DFT results

Ge1 S1 Sn1 Te1 (P4/mmm), at 2 GPa by PBE → calculated bandgap energy 0.0 eV
O2 Si1 (C2/c), -1.6% biaxial strain in the (010) plane by PBE → calculated bandgap energy 5.6 eV; vs lab value: unstrained O2 Si1 (amorphous, fused silica): band gap = 9.0 eV (298 K)
In3AlAs4 (R3m), -2.4% biaxial strain in the (0001) plane, other dimensions held by PBE+D3(BJ) (remark: doubtful: the gap is so narrow that the bands may be crossed or inverted) → calculated bandgap energy 0.1 eV
Mn2 P2 S3 Se3 (R3), -0.5% biaxial strain in the (0001) plane by r²SCAN+rVV10 → calculated bandgap energy 1.7 eV
Ga2 In4 P3 Sb3 (P3m1), on the lattice of In4Al2P3Sb3 by r²SCAN+rVV10 → calculated bandgap energy 0.0 eV
Ag1 Bi1 Cl6 Rb2 (P4/mmm), at 8 GPa by LAK → calculated bandgap energy 0.0 eV
pyrargyrite (Ag3SbS3) by HSE06@PBE → calculated bandgap energy 1.0 eV; vs lab value: band gap = 1.84 eV (pyrargyrite, powder, diffuse reflectance spectroscopy)
CdCl2 (R-3m), -1% biaxial strain in the (0001) plane by HSE06@PBE → calculated bandgap energy 4.8 eV; vs lab value: unstrained CdCl2 (R-3m): band gap = 6.4 eV (single crystal, near-normal-incidence reflectance)